Crystal & Symmetry & measured & Method & Remark & Result \\
\hline
perovskite BaSnO$_3$ & - & bulk modulus 145.87 GPa (ceramic, 298 K, 95% dense, derived from measured E and G) & r²SCAN & - & gap slope with pressure 82.1 meV/GPa; theoretical gap slope with log volume -13.0 eV; theoretical least direct gap slope with log volume -12.7 eV; hydrostatic bulk modulus 159 GPa \\
Cu(NO$_3$)$_2$ & #31 & - & r²SCAN & - & gap slope with pressure -34.4 meV/GPa; theoretical gap slope with log volume 0.55 eV; theoretical least direct gap slope with log volume 0.53 eV; log moment slope with log volume 0.01; hydrostatic bulk modulus 15.9 GPa \\
lead-tin yellow type I (Pb$_2$SnO$_4$) & #135 & Pb2SnO4 (orthorhombic ambient phase, Pbam): bulk modulus 36 GPa (high-pressure powder X-ray diffraction) & r²SCAN & - & gap slope with pressure 21.9 meV/GPa; theoretical gap slope with log volume -1.25 eV; theoretical least direct gap slope with log volume -1.54 eV; hydrostatic bulk modulus 57.2 GPa \\
Cs$_2$CdBr$_4$ & #14 & - & r2SCAN+rVV10 & - & gap slope with pressure -42.6 meV/GPa; theoretical gap slope with log volume 0.55 eV; theoretical least direct gap slope with log volume 0.55 eV; hydrostatic bulk modulus 12.9 GPa \\
Sc2(SeO4)3 & P21/c & - & r²SCAN & - & gap slope with pressure 65.4 meV/GPa; theoretical gap slope with log volume -2.11 eV; theoretical least direct gap slope with log volume -2.11 eV; hydrostatic bulk modulus 32.2 GPa \\
Sm(IO3)3·2H2O & P-1 & - & r2SCAN+rVV10 & 4f levels left out & gap slope with pressure -86.4 meV/GPa; theoretical gap slope with log volume 2.60 eV; theoretical least direct gap slope with log volume 2.30 eV; hydrostatic bulk modulus 30.1 GPa \\
LaZn$_3$P$_3$ & #176 & - & r²SCAN & - & gap slope with pressure -22.6 meV/GPa; theoretical gap slope with log volume 1.27 eV; theoretical least direct gap slope with log volume 1.73 eV; hydrostatic bulk modulus 56.1 GPa \\
C$_6$H$_4$O$_2$N$_2$ & #2 & - & r2SCAN+rVV10 & - & gap slope with pressure -44.3 meV/GPa; theoretical gap slope with log volume 0.51 eV; theoretical least direct gap slope with log volume 0.38 eV; hydrostatic bulk modulus 11.4 GPa \\
genthelvite (Zn$_4$Be$_3$Si$_3$O$_{12}$S) & - & - & r²SCAN & - & gap slope with pressure 43.4 meV/GPa; theoretical gap slope with log volume -5.89 eV; theoretical least direct gap slope with log volume -5.57 eV; hydrostatic bulk modulus 136 GPa \\
SrLaON & #123 & - & r²SCAN & - & gap slope with pressure -38.0 meV/GPa; theoretical gap slope with log volume 4.26 eV; theoretical least direct gap slope with log volume 4.21 eV; hydrostatic bulk modulus 112 GPa \\
La$_3$CeO$_6$ & #148 & - & r2SCAN+U & - & gap slope with pressure -15.0 meV/GPa; theoretical gap slope with log volume 1.78 eV; theoretical least direct gap slope with log volume 1.67 eV; log moment slope with log volume 0.05; hydrostatic bulk modulus 119 GPa \\
CuAu$_3$Te$_2$ & #166 & - & r2SCAN+rVV10 & - & gap slope with pressure -81.7 meV/GPa; theoretical gap slope with log volume 2.94 eV; theoretical least direct gap slope with log volume 4.01 eV; hydrostatic bulk modulus 36.0 GPa \\
KY(BH$_4$)$_4$ & #63 & - & r²SCAN & - & gap slope with pressure -274 meV/GPa; theoretical gap slope with log volume 1.58 eV; theoretical least direct gap slope with log volume 1.63 eV; hydrostatic bulk modulus 5.8 GPa \\
C6H21BN3P & Cc & - & r2SCAN+rVV10 & - & gap slope with pressure 283 meV/GPa; theoretical gap slope with log volume -2.86 eV; theoretical least direct gap slope with log volume -3.04 eV; hydrostatic bulk modulus 10.1 GPa \\
ZnNiFe4O8 & R3m & - & r2SCAN+U & - & gap slope with pressure -9.6 meV/GPa; theoretical gap slope with log volume 1.83 eV; theoretical least direct gap slope with log volume -0.22 eV; log moment slope with log volume 0.08; hydrostatic bulk modulus 191 GPa \\
Y$_3$InS$_6$ & #58 & - & r²SCAN & - & gap slope with pressure -27.7 meV/GPa; theoretical gap slope with log volume 2.35 eV; theoretical least direct gap slope with log volume 2.35 eV; hydrostatic bulk modulus 84.9 GPa \\